DFT results

Q: What does r²SCAN+D3(BJ) give for C26H12F6P2S4 (space group P-1)?
A: The lowest optical phonon at the zone centre (negative if imaginary) is 17.49 cm⁻¹.

Q: What does HSE06 give for NaPuCO5 (space group P63/mmc) (+3.6% biaxial strain in (11-20), no Poisson relaxation)?
A: The calculated band gap is 4.39 eV.

Q: What does r2SCAN give for Sn$_5$Se$_2$Te$_3$ (space group Immm)?
A: The volume is 30.3 Å³ per atom.

Experimentally, PtS (P42/mmc) has a volume of 18.36 Å³/atom (diffraction).
Q: What does PBEsol give for PtS (space group P4$_2$/m)?
A: The volume is 16.8 Å³ per atom.

Q: What does HSE06 give for CrTe$_2$ (space group Pnnm) (+1% (001) biaxial strain, out-of-plane dimension fixed) (remark: not the ground state)?
A: The calculated band gap is 0.00 eV.

Task: estimate the HSE06 result for Sn$_2$Ag$_2$SiGeSe$_8$ (space group C2) (-1% biaxial strain parallel to (010)).
Answer: calculated band gap 0.00 eV

Task: estimate the LAK result for RhPdIn2 (space group Fm-3m) (remark: doubtful: it includes the strain energy of another functional's geometry).
Answer: energy relative to the P4/mmm (form 1) structure 8.78 meV/atom

Task: estimate the PBEsol result for AuLa$_2$LiO$_2$S$_2$ (space group P$\bar{4}$m2).
Answer: elastic constant C13 57.04 GPa, elastic constant C33 103.2 GPa, elastic constant C44 29.17 GPa, Poisson's ratio (Hill average) 0.304, longitudinal speed of sound in a polycrystal 4.369 km/s and transverse speed of sound in a polycrystal 2.318 km/s